Task: estimate the PET-OMAD-S (machine-learned potential) result for TlSe-type TlInS2 [I4/mcm].
Answer: volume 24.8 Å³ per atom
In the lab, TlInS2 (P63/mmc) shows a volume of 23.43 Å³/atom (diffraction).

Task: estimate the DFT (PBE) result for Fe12Dy2P7 [P-6].
Answer: volume 12.0 Å³ per atom

Q: What does DFT (PBEsol) give for NiRuGe2 [P21]?
A: The volume is 13.3 Å³ per atom.

Task: estimate the PBE+D3(BJ) result for NaBiS2 (sodium bismuth disulfide) [P4/mmm].
Answer: volume 22.8 Å³ per atom

Q: What does PET-OMAD-S (machine-learned potential) give for Ga5P2As2Sb [I-4m2]?
A: The volume is 22.7 Å³ per atom.

Task: estimate the MACE-MPA-0 (machine-learned potential) result for pyrochlore calcium pyrotantalate.
Answer: volume 13.4 Å³ per atom
Experimentally, it has a volume of 12.67 Å³/atom (diffraction).

Task: estimate the DFT (PBEsol) result for InTlSSe [P4/mmm] (0.5 GPa).
Answer: volume 24.3 Å³ per atom

Q: What does PET-OMAD-S (machine-learned potential) give for MnP-type nickel monogermanide ((001) plane strained biaxially by +1.5%)?
A: The volume is 13.2 Å³ per atom.
Measurements on unstrained NiGe (Pnma) find a volume of 13.40 Å³/atom (diffraction).

Q: What does DFT (PBEsol) give for NbTiBa2O6 [P4/mmm]?
A: The volume is 13.2 Å³ per atom.

Q: What does r2SCAN meta-GGA give for Ti2CoCu [P4/mmm] (-1% uniaxial strain along [100])?
A: The volume is 13.5 Å³ per atom.

Task: estimate the MACE-MPA-0 (machine-learned potential) result for MnPtNi2 [C2/m].
Answer: volume 12.9 Å³ per atom

Task: estimate the r2SCAN meta-GGA result for LaYH6O6 [P-6] (-1.2% biaxial strain in the (0001) plane).
Answer: volume 9.2 Å³ per atom

Task: estimate the DFT (PBEsol) result for T′-samarium copper oxide [I4/mmm].
Answer: volume 12.6 Å³ per atom

Task: estimate the DFT-LDA result for Bi2SnPb [R3m] (4 GPa).
Answer: volume 28.9 Å³ per atom

Task: estimate the MACE-MPA-0 (machine-learned potential) result for Pb3SiO8 [Cmmm].
Answer: volume 12.8 Å³ per atom

Task: estimate the DFT (PBE) result for aktashite (Hg3Cu6As4S12) (under uniaxial strain of +1% in the [0001] direction).
Answer: volume 21.4 Å³ per atom
Experimentally, unstrained Hg3Cu6As4S12 (R3) has a volume of 20.31 Å³/atom (diffraction).

Task: estimate the MACE-MPA-0+D3(BJ) (machine-learned potential) result for Bi2Mg2Ca [P-3m1].
Answer: volume 29.2 Å³ per atom
As measured, Bi2Mg2Ca (P-3m1) has a volume of 29.76 Å³/atom (diffraction).

Q: What does DFT (PBE) give for SnScLa [I4/mmm]?
A: The volume is 30.0 Å³ per atom.

Q: What does r2SCAN meta-GGA give for Ge2C [P-3m1]?
A: The volume is 15.3 Å³ per atom.

Task: estimate the DFT (PBEsol) result for NbBiPb2O6 [P4/mmm].
Answer: volume 15.0 Å³ per atom

Task: estimate the r2SCAN meta-GGA result for Fe3SO6 [R3].
Answer: volume 11.9 Å³ per atom

Task: estimate the PET-MAD-S 1.6 (machine-learned potential) result for VN [P63mc].
Answer: volume 10.7 Å³ per atom
As measured, VN (Fm-3m) has a volume of 8.82 Å³/atom (293 K, diffraction).

Task: estimate the CHGNet 0.3.0 (machine-learned potential) result for Ba2FeNbO6 (BFN) [P4/mmm] ((001) plane strained biaxially by +0.8%).
Answer: volume 14.1 Å³ per atom

Q: What does r2SCAN meta-GGA give for YLuTa2O8 [P2]?
A: The volume is 12.1 Å³ per atom.

Task: estimate the PET-OMat-S (machine-learned potential) result for Ge3Sn [P63mc].
Answer: volume 27.1 Å³ per atom

Q: What does r2SCAN meta-GGA give for Sn2Cu3Ni3 [R3m]?
A: The volume is 13.3 Å³ per atom.

Q: What does DFT (PBE) give for In4As3P [P-43m] (+1.6% biaxial strain in the (001) plane)?
A: The volume is 29.2 Å³ per atom.

Task: estimate the DFT (PBEsol) result for MoNbCN [P3m1].
Answer: volume 10.2 Å³ per atom

Task: estimate the r2SCAN meta-GGA result for B2 RhTi [Pm-3m].
Answer: volume 14.8 Å³ per atom
Measurements on RhTi (P4/mmm) find a volume of 14.95 Å³/atom (diffraction).

Q: What does PET-OMat-S (machine-learned potential) give for NaYF4 (sodium yttrium tetrafluoride) [R-3m]?
A: The volume is 14.4 Å³ per atom.

Q: What does SevenNet-0 (machine-learned potential) give for Sc3AlN4 [Pm-3m]?
A: The volume is 10.8 Å³ per atom.

Q: What does r2SCAN meta-GGA give for Ge2Sb2S5 [Cm]?
A: The volume is 24.0 Å³ per atom.